Computed values

Crystal & Symmetry & Case & Method & Remark & Result & lab value \\
\hline
ScHf$_{2}$TaO$_{8}$ (scandium hafnium tantalum oxide) & I-4 & biaxial ε$_{∥}$ = +3%, (001) plane & DFT (PBE) & - & average electron effective mass 1.78 mₑ & - \\
rutile NbO2 & P42/mnm & - & r2SCAN meta-GGA & - & electronic DOS in a window of about ±0.2 eV centered on the Fermi energy 0.466 states/eV per atom; shear modulus (VRH average) 106.1 GPa; polycrystalline Young's modulus (Hill) 280.1 GPa; c$_{11}$ 354.8 GPa; c$_{12}$ 263.6 GPa; c$_{13}$ 177.7 GPa & NbO2 (tetragonal, I41/a): shear modulus 97.19 GPa (296 K, Hill average from single-crystal constants, ultrasonic pulse) \\
NbSi5C6 & P3m1 & - & DFT (PBE) & doubtful: it includes the strain energy of another functional's geometry & heat of formation -0.12 eV/atom & - \\
MgZnO$_{2}$ (magnesium zinc oxide) & Cmmm & initial structure: Cmmm, form 1 & rigid-ion Morse (force field) & - & shear modulus (VRH average) 22.38 GPa; polycrystalline Young's modulus (Hill) 63.26 GPa & - \\
Ruddlesden-Popper Sr$_{2}$ZrO$_{4}$ & I4/mmm & biaxial ε$_{∥}$ = +1.6%, (001) plane & HSE06@PBE & - & calculated minimum direct energy gap 5.192 eV & - \\
WZ indium monophosphide & - & - & PET-OMAD-S (machine-learned potential) & - & mean atomic volume 25.4 Å3/atom & InP (F-43m): volume 25.27 Å³/atom (diffraction) \\
Y$_{5}$Rh$_{11}$Co$_{4}$C$_{4}$ (yttrium rhodium cobalt carbide) & P4/mmm & - & DFT (PBE) & - & mean atomic volume 14.2 Å3/atom & - \\
4H-carborundum & P6$_{3}$mc & - & EDIP (force field) & - & lowest zone-centre optic mode frequency (negative when imaginary) 205.9 cm⁻¹ & - \\
BaGaGeH & P3m1 & biaxial ε$_{∥}$ = +3%, (11-20) plane & DFT (PBE) & - & length of lattice vector a 4.461 Å; length of lattice vector c 5.387 Å; mass density 5.128 g/cm3; perpendicular strain ε$_{⊥}$ along the (11-20) normal -1.114 % & unstrained BaGaGeH (P3m1): a = 4.334, c = 5.189 Å (diffraction) \\
Mn$_{2}$Ir$_{4}$HgGe (manganese iridium mercury germanide) & R-3m & +3% (0001) biaxial strain, out-of-plane dimension fixed & DFT (PBEsol) & - & magnetic moment per atom 1.02 Bohr magnetons per atom & - \\
Sn$_{3}$S$_{2}$Se & P-3m1 & ε_[11-20] = +1%, uniaxial & DFT (PBEsol) & - & calculated E$_{gap}$ 0.00 eV & - \\
In2GaAsSb2 & P3m1 & -1% uniaxial strain along [1-100] & optB88-vdW & - & strain energy 0.441 meV/atom; uniaxial stress σ (positive in tension) -0.512 GPa & - \\